formula  space group  method  result  lab value
wurtzite InN  P63mc  r2SCAN+D4  a-axis length 3.538 angstrom; c 5.705 angstrom  a = 3.54, c = 5.7 Å
cubic perovskite potassium manganese fluoride  Pm-3m  RPBE  a-axis length 4.336 angstrom  a = 4.19 Å
orthorhombic lithium iron phosphate  Pnma  MS2  a-axis length 10.296 angstrom; b lattice parameter 5.986 angstrom; c 4.670 angstrom  a = 10.33, b = 6.006, c = 4.69 Å (olivine, single crystal, 300 K, Pnma setting, powder XRD, on the paper's own axes)
monoclinic sodium hexatitanate  C2/m  PBE+D3  a-axis length 15.067 angstrom; b lattice parameter 3.733 angstrom; c 9.224 angstrom; lattice angle β 98.92 degrees  -
Y5Si3  P63/mcm  SCAN  a-axis length 8.446 angstrom; c 6.385 angstrom  a = 8.42 Å
hexagonal lanthanum bromide  -  GGA-PBE  a-axis length 8.143 angstrom; c 4.498 angstrom  a = 7.971, c = 4.522 Å
LiAlSi2O6  C2/c  PBE0  a-axis length 9.510 angstrom; b lattice parameter 8.383 angstrom; c 5.222 angstrom; lattice angle β 110.52 degrees  a = 9.466, b = 8.394, c = 5.22 Å (295 K, synchrotron powder XRD, on the paper's own axes)
orthorhombic cadmium antimonide  Pbca  GGA-PBE  a-axis length 6.606 angstrom; b lattice parameter 8.395 angstrom; c 8.738 angstrom  a = 6.47 Å (300 K, on the paper's own axes)
orthorhombic C₃Fe₇  Pnma  revPBE+D3  a-axis length 4.458 angstrom; b lattice parameter 6.786 angstrom; c 11.624 angstrom  a = 4.537, b = 6.892, c = 11.913 Å (diffraction, on the paper's own axes)
cubic mercuric fluoride  Fm-3m  rVV10  a-axis length 5.629 angstrom  a = 5.54 Å (fluorite type)
orthorhombic Hg₃K₂S₈Sn₂  Aea2  LAK  a-axis length 19.868 angstrom; b lattice parameter 10.063 angstrom; c 8.719 angstrom  a = 19.563, b = 9.853, c = 8.467 Å (293 K, diffraction, on the paper's own axes)
Fe2P-type GePt₂  -  r2SCAN+rVV10  a-axis length 6.704 angstrom; c 3.535 angstrom  a = 6.68, c = 3.53 Å (Fe2P type)